First-principles data

Sr2TeF2 (space group I4/mmm, tetragonal); r2SCAN meta-GGA; largest phonon frequency in the Brillouin zone: 364 1/cm; highest zone-center longitudinal optical phonon frequency: 363 1/cm; average phonon frequency: 167 1/cm; Debye temperature from the mean lattice vibrational frequency: 320 K; largest frequency gap in the phonon band structure: 23 1/cm; ZPVE: 31.0 meV atom⁻¹
ordered ZnSnSb1.5As0.5 (space group C2, monoclinic); r²SCAN+rVV10 (remark: may be too low, without LO-TO splitting); largest phonon frequency in the Brillouin zone: 230 1/cm
Suzuki-type Na6MnCl8; r²SCAN+U; largest phonon frequency in the Brillouin zone: 263 1/cm; highest zone-center longitudinal optical phonon frequency: 263 1/cm; average phonon frequency: 151 1/cm; Debye temperature from the mean lattice vibrational frequency: 290 K; largest frequency gap in the phonon band structure: 0 1/cm; ZPVE: 28.1 meV atom⁻¹
Zn2CrN3 (space group Cmc21); r2SCAN meta-GGA (remark: may be too low, without LO-TO splitting); largest phonon frequency in the Brillouin zone: 854 1/cm
NaYGeO4 (space group Pnma, orthorhombic); r2SCAN meta-GGA; largest phonon frequency in the Brillouin zone: 854 1/cm; highest zone-center longitudinal optical phonon frequency: 854 1/cm; average phonon frequency: 350 1/cm; Debye temperature from the mean lattice vibrational frequency: 671 K; largest frequency gap in the phonon band structure: 105 1/cm; ZPVE: 65.1 meV atom⁻¹
Ba5Sm8Mn4O21 (space group I4/m); r²SCAN+U; largest phonon frequency in the Brillouin zone: 599 1/cm; highest zone-center longitudinal optical phonon frequency: 589 1/cm; average phonon frequency: 259 1/cm; Debye temperature from the mean lattice vibrational frequency: 498 K; largest frequency gap in the phonon band structure: 0 1/cm; ZPVE: 48.3 meV atom⁻¹
HfCoP (space group Pnma, orthorhombic); r2SCAN meta-GGA (remark: may be too low, without LO-TO splitting); largest phonon frequency in the Brillouin zone: 419 1/cm
LaCr4Se8 (space group R-3m); r2SCAN meta-GGA; largest phonon frequency in the Brillouin zone: 281 1/cm; average phonon frequency: 155 1/cm; Debye temperature from the mean lattice vibrational frequency: 297 K; largest frequency gap in the phonon band structure: 10 1/cm; ZPVE: 28.8 meV atom⁻¹; specific isochoric heat capacity cv at T = 298 K: 0.314 kJ/(kg K)
langasite-type La3Ga5ZrO14; r2SCAN meta-GGA; largest phonon frequency in the Brillouin zone: 753 1/cm; average phonon frequency: 342 1/cm; Debye temperature from the mean lattice vibrational frequency: 657 K; largest frequency gap in the phonon band structure: 17 1/cm; ZPVE: 63.7 meV atom⁻¹; specific isochoric heat capacity cv at T = 298 K: 0.411 kJ/(kg K)
BaSrCaSeO6 (space group F-43m, cubic); r2SCAN meta-GGA; largest phonon frequency in the Brillouin zone: 745 1/cm; average phonon frequency: 331 1/cm; Debye temperature from the mean lattice vibrational frequency: 634 K; largest frequency gap in the phonon band structure: 104 1/cm; ZPVE: 61.5 meV atom⁻¹; specific isochoric heat capacity cv at T = 298 K: 0.444 kJ/(kg K)
Ba2Ta6O15(SeO3)2 (space group C2/m, monoclinic); r2SCAN meta-GGA; largest phonon frequency in the Brillouin zone: 1014 1/cm; highest zone-center longitudinal optical phonon frequency: 1013 1/cm; average phonon frequency: 353 1/cm; Debye temperature from the mean lattice vibrational frequency: 677 K; largest frequency gap in the phonon band structure: 14 1/cm; ZPVE: 65.7 meV atom⁻¹
Sn5Se4 (space group P21/c); r²SCAN+rVV10; largest phonon frequency in the Brillouin zone: 207 1/cm; highest zone-center longitudinal optical phonon frequency: 207 1/cm; average phonon frequency: 107 1/cm; Debye temperature from the mean lattice vibrational frequency: 205 K; largest frequency gap in the phonon band structure: 12 1/cm; ZPVE: 19.9 meV atom⁻¹
ordered Mg0.125Cd0.875Te (space group F-43m, cubic); r²SCAN+rVV10; largest phonon frequency in the Brillouin zone: 258 1/cm; highest zone-center longitudinal optical phonon frequency: 256 1/cm; average phonon frequency: 109 1/cm; Debye temperature from the mean lattice vibrational frequency: 208 K; largest frequency gap in the phonon band structure: 82 1/cm; ZPVE: 20.2 meV atom⁻¹
Co3NiSi8 (space group Pm-3m); r2SCAN meta-GGA; largest phonon frequency in the Brillouin zone: 415 1/cm; average phonon frequency: 298 1/cm; Debye temperature from the mean lattice vibrational frequency: 571 K; largest frequency gap in the phonon band structure: 0 1/cm; ZPVE: 55.4 meV atom⁻¹; specific isochoric heat capacity cv at T = 298 K: 0.544 kJ/(kg K)
Fe4Al3Si (space group P4/mmm, tetragonal); r2SCAN meta-GGA; largest phonon frequency in the Brillouin zone: 427 1/cm; average phonon frequency: 271 1/cm; Debye temperature from the mean lattice vibrational frequency: 519 K; largest frequency gap in the phonon band structure: 0 1/cm; ZPVE: 50.3 meV atom⁻¹; specific isochoric heat capacity cv at T = 298 K: 0.516 kJ/(kg K)
Mg3Ni3MnO8 (space group R-3m); r²SCAN+U; largest phonon frequency in the Brillouin zone: 689 1/cm; highest zone-center longitudinal optical phonon frequency: 674 1/cm; average phonon frequency: 381 1/cm; Debye temperature from the mean lattice vibrational frequency: 731 K; largest frequency gap in the phonon band structure: 0 1/cm; ZPVE: 70.9 meV atom⁻¹
Ca5SnTe6 (space group C2/m, monoclinic); r²SCAN+rVV10; largest phonon frequency in the Brillouin zone: 221 1/cm; highest zone-center longitudinal optical phonon frequency: 221 1/cm; average phonon frequency: 117 1/cm; Debye temperature from the mean lattice vibrational frequency: 225 K; largest frequency gap in the phonon band structure: 30 1/cm; ZPVE: 21.8 meV atom⁻¹
CrAsO4 (space group Pnma, orthorhombic); r²SCAN+U; largest phonon frequency in the Brillouin zone: 936 1/cm; highest zone-center longitudinal optical phonon frequency: 936 1/cm; average phonon frequency: 438 1/cm; Debye temperature from the mean lattice vibrational frequency: 840 K; largest frequency gap in the phonon band structure: 80 1/cm; ZPVE: 81.4 meV atom⁻¹
Zn4B2S6O25 (space group P-3, trigonal); r2SCAN meta-GGA; largest phonon frequency in the Brillouin zone: 1480 1/cm; highest zone-center longitudinal optical phonon frequency: 1477 1/cm; average phonon frequency: 537 1/cm; Debye temperature from the mean lattice vibrational frequency: 1030 K; largest frequency gap in the phonon band structure: 134 1/cm; ZPVE: 99.9 meV atom⁻¹
C-type Gd2O3; r2SCAN meta-GGA; largest phonon frequency in the Brillouin zone: 580 1/cm; highest zone-center longitudinal optical phonon frequency: 569 1/cm; average phonon frequency: 287 1/cm; Debye temperature from the mean lattice vibrational frequency: 550 K; largest frequency gap in the phonon band structure: 40 1/cm; ZPVE: 53.3 meV atom⁻¹ [measured: Gd2O3 (C2/m): Debye temperature = 362 K (polycrystal, from elastic constants, sonic resonance)]
Ba2CaAl2As4 (space group C2/m); r²SCAN+rVV10; largest phonon frequency in the Brillouin zone: 393 1/cm; highest zone-center longitudinal optical phonon frequency: 388 1/cm; average phonon frequency: 162 1/cm; Debye temperature from the mean lattice vibrational frequency: 312 K; largest frequency gap in the phonon band structure: 25 1/cm; ZPVE: 30.2 meV atom⁻¹
AgInSeS (space group I2_12_12_1, orthorhombic); r²SCAN+rVV10; largest phonon frequency in the Brillouin zone: 331 1/cm; highest zone-center longitudinal optical phonon frequency: 331 1/cm; average phonon frequency: 148 1/cm; Debye temperature from the mean lattice vibrational frequency: 283 K; largest frequency gap in the phonon band structure: 38 1/cm; ZPVE: 27.5 meV atom⁻¹
LaAlTeO6 (space group P-31c, trigonal); r2SCAN meta-GGA; largest phonon frequency in the Brillouin zone: 779 1/cm; average phonon frequency: 402 1/cm; Debye temperature from the mean lattice vibrational frequency: 771 K; largest frequency gap in the phonon band structure: 14 1/cm; ZPVE: 74.7 meV atom⁻¹; specific isochoric heat capacity cv at T = 298 K: 0.414 kJ/(kg K)
Ba2Ag2SeSF2 (space group P4mm, tetragonal); r2SCAN meta-GGA; largest phonon frequency in the Brillouin zone: 345 1/cm; highest zone-center longitudinal optical phonon frequency: 345 1/cm; average phonon frequency: 137 1/cm; Debye temperature from the mean lattice vibrational frequency: 262 K; largest frequency gap in the phonon band structure: 0 1/cm; ZPVE: 25.4 meV atom⁻¹
BiScIrO6 (space group P-31c, trigonal); r2SCAN meta-GGA (remark: may be too low, without LO-TO splitting); largest phonon frequency in the Brillouin zone: 666 1/cm
PbCN2 (space group Pnma, orthorhombic); r²SCAN+rVV10; largest phonon frequency in the Brillouin zone: 2164 1/cm; highest zone-center longitudinal optical phonon frequency: 2164 1/cm; average phonon frequency: 489 1/cm; Debye temperature from the mean lattice vibrational frequency: 937 K; largest frequency gap in the phonon band structure: 658 1/cm; ZPVE: 90.9 meV atom⁻¹
ordered SrSe0.2S0.8 (space group C2/m, monoclinic); r²SCAN+rVV10; largest phonon frequency in the Brillouin zone: 282 1/cm; highest zone-center longitudinal optical phonon frequency: 282 1/cm; average phonon frequency: 154 1/cm; Debye temperature from the mean lattice vibrational frequency: 296 K; largest frequency gap in the phonon band structure: 0 1/cm; ZPVE: 28.7 meV atom⁻¹
TbNiIn2 (space group Cmcm, orthorhombic); r2SCAN meta-GGA; largest phonon frequency in the Brillouin zone: 199 1/cm; average phonon frequency: 122 1/cm; Debye temperature from the mean lattice vibrational frequency: 233 K; largest frequency gap in the phonon band structure: 0 1/cm; ZPVE: 22.6 meV atom⁻¹; specific isochoric heat capacity cv at T = 298 K: 0.216 kJ/(kg K)
palmierite (K2Pb(SO4)2); r2SCAN meta-GGA; largest phonon frequency in the Brillouin zone: 1170 1/cm; highest zone-center longitudinal optical phonon frequency: 1170 1/cm; average phonon frequency: 425 1/cm; Debye temperature from the mean lattice vibrational frequency: 816 K; largest frequency gap in the phonon band structure: 335 1/cm; ZPVE: 79.1 meV atom⁻¹
Cd4OS3 (space group Pmn21); r2SCAN meta-GGA; largest phonon frequency in the Brillouin zone: 433 1/cm; highest zone-center longitudinal optical phonon frequency: 433 1/cm; average phonon frequency: 192 1/cm; Debye temperature from the mean lattice vibrational frequency: 369 K; largest frequency gap in the phonon band structure: 97 1/cm; ZPVE: 35.7 meV atom⁻¹
BaCa2In6O12 (space group P-6, hexagonal); r2SCAN meta-GGA; largest phonon frequency in the Brillouin zone: 620 1/cm; highest zone-center longitudinal optical phonon frequency: 618 1/cm; average phonon frequency: 303 1/cm; Debye temperature from the mean lattice vibrational frequency: 581 K; largest frequency gap in the phonon band structure: 0 1/cm; ZPVE: 56.3 meV atom⁻¹
ZrVO4F (space group C2/m, monoclinic); r2SCAN meta-GGA; largest phonon frequency in the Brillouin zone: 1070 1/cm; highest zone-center longitudinal optical phonon frequency: 1070 1/cm; average phonon frequency: 382 1/cm; Debye temperature from the mean lattice vibrational frequency: 732 K; largest frequency gap in the phonon band structure: 159 1/cm; ZPVE: 71.0 meV atom⁻¹